Computed values

YCd4SbSO3 (space group P4mm) by DFT-PBE → energy of formation -1.01 eV per atom
Ni<sub>3</sub>Sn<sub>2</sub>Sb<sub>2</sub> (space group #12) by DFT-PBEsol → energy of formation -0.25 eV per atom
Cd<sub>2</sub>Zn<sub>4</sub>S<sub>3</sub>Se<sub>3</sub> (space group #8) by r²SCAN+SOC (remark: doubtful: it includes the strain energy of another functional's geometry) → energy of formation -0.85 eV per atom
HfWO<sub>4</sub> (space group #7) by DFT-PBE (remark: doubtful: it includes the strain energy of another functional's geometry) → energy of formation -2.46 eV per atom
ZrSnTe<sub>4</sub> (space group #12) by MACE-MPA-0 (machine-learned potential) (remark: doubtful: it includes the strain energy of another functional's geometry) → energy of formation -0.49 eV per atom
TiTa<sub>2</sub>NbCo<sub>8</sub> (space group #156) by MACE-MPA-0 (machine-learned potential) → energy of formation -0.23 eV per atom
SnGeBi4Te8 (space group P-1) by SCAN (remark: doubtful: it includes the strain energy of another functional's geometry) → energy of formation -0.13 eV per atom
MgCd4Se5 (space group I-4m2) by PBE+D3(BJ) (remark: doubtful: it includes the strain energy of another functional's geometry) → energy of formation -0.67 eV per atom
HfSiO<sub>4</sub> (hafnium silicate) (space group #109) by MACE-MPA-0+D3(BJ) (machine-learned potential) → energy of formation -3.18 eV per atom [lab value: HfSiO4 (I41/amd): formation enthalpy = -2050 kJ/mol (powder, 298 K, drop solution calorimetry)]
Al<sub>6</sub>Te<sub>2</sub>SSe<sub>3</sub>, sheet by PET-MAD-S 1.6+D3(BJ) (machine-learned potential) → energy of formation -0.66 eV per atom
TaNbP4 (space group Cm) by DFT-PBEsol → energy of formation -0.78 eV per atom
ε-Cu3Sn (space group Pmmn) by DFT-r2SCAN (remark: doubtful: it includes the strain energy of another functional's geometry) → energy of formation 0.02 eV per atom [lab value: formation enthalpy = -32.8 kJ/mol (orthorhombic Cu3Ti type)]
NaH4N3C3O4 (space group P-1) by r²SCAN+D3(BJ) (remark: doubtful: it includes the strain energy of another functional's geometry) → energy of formation -0.92 eV per atom
ordered In<sub>0.4</sub>Ga<sub>0.2</sub>Al<sub>0.4</sub>N (space group #8) by PET-OMat-S+D3(BJ) (machine-learned potential) → energy of formation -0.71 eV per atom
ordered FeCo<sub>2</sub>In<sub>0.5</sub>Al<sub>0.5</sub> (space group #166) by PET-OMat-S (machine-learned potential) → energy of formation -0.13 eV per atom
NbWS<sub>2</sub>Se<sub>2</sub> (space group #187) by r²SCAN+D3(BJ) → energy of formation -0.95 eV per atom
Zn<sub>2</sub>CdMn<sub>3</sub>Te<sub>6</sub> (space group #149) by DFT-PBE (remark: not the ground state) → energy of formation -0.12 eV per atom
rhombohedral lanthanum gallate (space group #167) by DFT-PBEsol → energy of formation -2.78 eV per atom
Ag2Sb2Te3Se (space group I4/mmm) by DFT (LDA) (remark: doubtful: it includes the strain energy of another functional's geometry) → energy of formation -0.02 eV per atom
VAg<sub>3</sub> (space group #221) by DFT (LDA) (remark: doubtful: it includes the strain energy of another functional's geometry) → energy of formation 0.45 eV per atom
Zr<sub>3</sub>Ti<sub>4</sub>PdSi<sub>8</sub> (space group #6) by DFT-PBE → energy of formation -0.71 eV per atom
In5GaP5Sb (space group P3m1) by PBE+D3 → energy of formation -0.20 eV per atom
Au<sub>6</sub>SbAsS<sub>6</sub> (space group #146) by DFT-PBEsol → energy of formation -0.09 eV per atom
PdPt<sub>3</sub>S<sub>4</sub> (space group #69) by PET-OMat-S (machine-learned potential) → energy of formation -0.43 eV per atom
HfTiN2Br2 (space group P21/m) by DFT (LDA) (remark: doubtful: it includes the strain energy of another functional's geometry) → energy of formation -1.87 eV per atom
MgLaGa (space group #189) by PBE+D3(BJ) (remark: doubtful: it includes the strain energy of another functional's geometry) → energy of formation -0.49 eV per atom
AgSbBr4 (space group P2/m) by DFT (LDA) (remark: doubtful: it includes the strain energy of another functional's geometry) → energy of formation -0.74 eV per atom
InPb4Te5 (space group I4/mmm) by DFT-PBE (remark: doubtful: it includes the strain energy of another functional's geometry) → energy of formation -0.37 eV per atom
ordered In<sub>0.5</sub>GaAl<sub>0.5</sub>O<sub>3</sub> (space group #146) by AM05 → energy of formation -2.04 eV per atom
CsCl-type potassium chloride by r²SCAN+D4 (remark: doubtful: it includes the strain energy of another functional's geometry) → energy of formation -2.21 eV per atom [lab value: KCl (Fm-3m): formation enthalpy = -2.262 eV/atom (298 K)]
Pt<sub>3</sub>NiSi<sub>4</sub> (space group #11) by DFT-PBEsol → energy of formation -0.69 eV per atom
Ga<sub>2</sub>AlP<sub>2</sub>Sb (space group #156) by DFT-PBE (remark: doubtful: it includes the strain energy of another functional's geometry) → energy of formation -0.32 eV per atom